wurtzite AlN containing 4.17 at.% yttrium relative to total cations, σ = 0, single SQS configuration, Al₄₆Y₂N₄₈ by DFT (r2SCAN) (remark: not checked against measurements) → unit-cell parameter a 3.137 angstrom, unit-cell edge c 5.010 angstrom
TaTe4 (P4/mcc) by DFT (r2SCAN) (remark: without dispersion, so weakly bound layers or chains may lie too far apart) → a-axis lattice constant 6.618 angstrom, unit-cell edge length c 6.925 angstrom; vs experiment: a = 6.51, c = 6.81 Å (powder X-ray diffraction)
hexagonal Zr₃Al₃C₅ (P6₃/mmc, No. 194) by DFT (r2SCAN) → a-axis lattice constant 3.348 angstrom, unit-cell edge length c 27.644 angstrom; vs experiment: a = 3.347, c = 27.642 Å (powder, X-ray diffraction)
CoPtO₂ delafossite by DFT-PBEsol → a (hexagonal axes) 2.809 angstrom, lattice parameter c (hexagonal setting) 17.701 angstrom
oxygen-doped wurtzite Al₀.₇₅Sc₀.₂₅N (6.25% of the anion sites) with 2.08% compensating cation vacancies, σ = 0, single SQS configuration, Al₃₅Sc₁₂N₄₅O₃ by hybrid DFT (HSE06) (remark: not checked against measurements) → unit-cell parameter a 3.223 angstrom, unit-cell edge c 4.999 angstrom
wurtzite Al0.67Sc0.33N with Zn on 4.17% of the cation sites and Ti on 4.17% of the cation sites, stress-free, one quasi-random Al28Sc16Ti2Zn2N48 cell by r²SCAN+rVV10 (remark: not checked against measurements) → unit-cell parameter a 3.279 angstrom, unit-cell edge c 4.996 angstrom
anatase cell of 12 TiO₂ units in which lutetium replaces 2 of the titanium atoms and 1 oxygen atom is missing, most favorable arrangement found, P1 symmetry, no external stress, a ≤ b in the ideal anatase frame by DFT-PBEsol (remark: not checked against measurements) → cell parameter a 3.777 angstrom, cell parameter along the b axis 3.879 angstrom, cell parameter along the c axis 9.935 angstrom, V per formula unit 36.39 Å³, largest deviation of α, β or γ from 90° 0.7 degrees
L12 VRh₃ by DFT (r2SCAN) → a-axis lattice constant 3.774 angstrom; vs experiment: a = 3.784 Å (γ′, Cu3Au type)
wurtzite GaN containing 4.17 at.% boron relative to total cations, (0001) layer biaxially strained by -3%, one Ga₄₆B₂N₄₈ quasirandom cell, no configurational averaging by r²SCAN+rVV10 (remark: not checked against measurements) → unit-cell parameter a 3.056 angstrom, unit-cell edge c 5.210 angstrom
wurtzite AlN with Zr on 6.25% of the cation sites and compensating vacancies on 2.08% of the cation sites, (0001) film at -1% biaxial strain, one quasi-random Al44Zr3N48 cell by DFT (r2SCAN) (remark: not checked against measurements) → unit-cell parameter a 3.121 angstrom, unit-cell edge c 4.999 angstrom
orthorhombic YPb₂ (Cmcm, No. 63), unit cell chosen so that c < a < b by DFT (r2SCAN) → a-axis lattice constant 4.528 angstrom, unit-cell edge length b 16.852 angstrom, unit-cell edge length c 4.487 angstrom; vs experiment: a = 4.55, b = 16.46, c = 4.45 Å (diffraction, on the paper's own axes)
180° ferroelectric domain wall lying in the (101̄0) plane of wurtzite Al₀.₆₆₇Sc₀.₁₆₇Y₀.₁₆₇N, IDB* (zigzag) domain wall, one random supercell of 216 sites, no configurational averaging by r²SCAN+rVV10 → single-domain lattice parameter a 3.307 angstrom, c-axis lattice constant of the single-domain state 5.067 angstrom